Simulation summary

At the DFT-PBE level, a (100) slab of ZrSiSe (zirconium silicon selenide) (#129) (slab thickness = 3.6 Å) (remark: doubtful: it includes the strain energy of another functional's geometry) shows a specific surface energy of 0.9 J/m2.
At the DFT-PBEsol level, gallium incorporated on the indium sublattice (GaIn) in chalcopyrite lithium indium ditelluride (#122) (substitution level 1/8) shows a substitutional energy of 0.0 eV.
In the lab, SrSO3 (phase not stated) shows a formation enthalpy of -1177 kJ/mol (298 K). According to DFT-PBE, SrSO₃ (strontium sulphite) (#11) has a ΔE_f of -2.2 eV per atom.
According to DFT-PBEsol, a neutral Au vacancy in KRb2Au3Sb2 (R-3m) (32-atom cell, from the pure elements) (remark: doubtful) has an energy of formation of 0.9 eV.
According to MACE-MPA-0 (machine-learned potential), the neutral cobalt vacancy (VCo) in intermetallic CoAu₃ (#221) (Co-rich limit, 32-atom supercell) has an energy of formation of -0.5 eV.
According to PET-MAD-S 1.6 (machine-learned potential), AsMo₂P₃ (#8) has an average volume per atom of 15 Å3/atom.
According to r2SCAN+D3(BJ), bromine incorporated on the sulfur sublattice (BrS) in berndtite (stannic sulfide) (#164) (+1.6% biaxial strain in the (0001) plane, 1/18 doping) has a substitutional energy of 0.1 eV.
According to MACE-MPA-0 (machine-learned potential), a (110) slab of intermetallic PdAu (#221) (slab thickness = 6.8 Å) has a specific surface energy of 1.1 J/m2.
At the PET-MAD-S 1.6 (machine-learned potential) level, AlInGa4As6 (C222) shows a ΔE_f of -0.5 eV per atom.
According to PBEsol+D3(BJ), a 2D sheet of Ga₂SSe (#156) (3 ML) (remark: doubtful) has an electron affinity χ of 3.8 eV.
At the r2SCAN+D3(BJ) level, a sheet of InGaS2 (P63mc) (2 layers) (remark: doubtful) shows a VBM depth below vacuum of 6.7 eV.
At the DFT-HSE06 level, selenium incorporated on the bromine sublattice (SeBr) in AsBr₂RbSn₂ (#187) (substitution level 1/8) (remark: doubtful) shows a theoretical widest DOS gap near the Fermi level E_F of 0.309 eV, a net spin magnetization integrated over the cell of 0.500 Bohr magnetons and a largest single-site spin moment (m_max) of 0.050 Bohr magnetons.
At the PBEsol+D3(BJ) level, the neutral tin vacancy (VSn) in O₄SiSn (#113) (pure-element reservoirs, 24-atom supercell) (remark: doubtful: it includes the strain energy of another functional's geometry) shows an energy of formation of 10.9 eV.
According to DFT (LDA), the (010) surface of ZrTiSi2 (P21/m) (7.4 Å film) has a work function of 4.0 eV.
At the DFT (LDA) level, a (100) slab of intermetallic Y₂Pd₂Pb (#127) (slab thickness = 11.6 Å) shows a theoretical E_gap of 0.0 eV.
According to DFT-PBE, a (11-20) slab of MgSSeZn (#156) (slab thickness = 4.1 Å) has an average nearest-neighbor distance ⟨d_NN⟩ of 2.334 Å, a film thickness (nucleus to nucleus) of 2.418 Å and a shortest nearest-neighbor distance of 2.280 Å.
According to PBE+D3(BJ), tungsten incorporated on the molybdenum sublattice (WMo) in niobium molybdenum selenide (NbMoSe₄) (#187) (substitution level 1/4) has a lattice parameter along the a axis of 3.360 Å, a lattice parameter c of 12.32 Å, an average distance from the dopant site to its 6 nearest neighbors of 2.540 Å and a lattice volume change on a per-atom basis of 0.343 %.
According to HSE06@PBE, a (11-20) slab of cadmium zinc sulfide (CdZn₃S₄) (thickness ≈ 8 Å, indices referred to the ordered cell, Se substituted for the outermost S) has an electron affinity χ of 3.6 eV.
According to r2SCAN+SOC, a (100) slab of intermetallic HfZrCu (#107) (slab thickness = 4.7 Å) has a DOS within ~0.2 eV of E_F of 1.265 states/eV per atom.
According to DFT-PBEsol, lutetium bismuth vanadium oxide (LuBiV₂O₈) (#82) has a ΔE_f of -2.5 eV per atom.
At the DFT-PBEsol level, a neutral zirconium-on-titanium antisite defect (ZrTi) in zirconium titanium nitride (ZrTi₃N₄) (#221) (pure-element reservoirs, 32-atom supercell) shows an energy of formation of 0.1 eV.
According to PBE+D3(BJ), the neutral sulfur vacancy (VS) (site 3 of 4) in tungsten molybdenum sulfide (WMo₃S₈) (#25) (24 atoms/cell) has a theoretical widest DOS gap near the Fermi level E_F of 0.279 eV and a theoretical gap between the highest occupied and lowest unoccupied levels of 0.279 eV.
At the DFT-PBEsol level, a (001) film of ZrSiO4 (about 8 Å thick) shows an electron affinity χ of 3.3 eV.
Measurements on MgSiN2 (Pna21) find a smallest direct gap of 6.35 eV (film, optical transmittance). According to PBEsol+D3, the (100) surface of orthorhombic MgSiN2 (Pna21) (5.3 Å film) has a theoretical lowest direct bandgap of 2.549 eV.
According to DFT-PBEsol, a 2D sheet of BiGaSb₆Se₄Te₈ has a mixing enthalpy ΔH_mix with respect to BiSb₃Se₂Te₄ and GaSb₃Se₂Te₄ in the same 2D structure of 3.339 meV atom⁻¹.
At the DFT-PBEsol level, the (111) surface of gamma′-Ni3Al (Pm-3m) (8.1 Å film) shows a DOS within ~0.2 eV of E_F of 1.005 states/eV per atom, a spin polarisation near the Fermi level of -37.77 % and a largest single-site spin moment (m_max) of 0.290 Bohr magnetons.
At the PBE+D3(BJ) level, titanium vanadium telluride (TiVTe₄) (#10) shows a ΔE_f of -0.5 eV per atom.
According to DFT-PBEsol, a (001) slab of PbCl2-type barium dichloride (slab thickness = 14.0 Å) has an electron affinity χ of 1.5 eV.
At the DFT (LDA) level, Ti2HfCN2 (P-3m1) shows a DOS within ~0.4 eV of E_F of 0.316 states/eV per atom.
According to DFT (LDA), In substituting for Si (site 2 of 2) in Ge3Si3N8 (C2) (1 in 6) has a lattice parameter along the a axis of 9.419 Å, a length of lattice vector b of 6.787 Å, a lattice parameter c of 6.581 Å, an average distance from the dopant site to its 4 nearest neighbors of 2.073 Å and a lattice volume change on a per-atom basis of 4.374 %.
According to DFT-PBEsol, a (11-20) slab of magnesium cadmium telluride (MgCd₃Te₄) (#160) (slab thickness = 6.9 Å) has a theoretical lowest direct bandgap of 1.711 eV.
At the DFT-HSE06 level, the (100) surface of InAlO3 (C2/m) (12.8 Å film) shows a VBM depth below vacuum of 7.7 eV.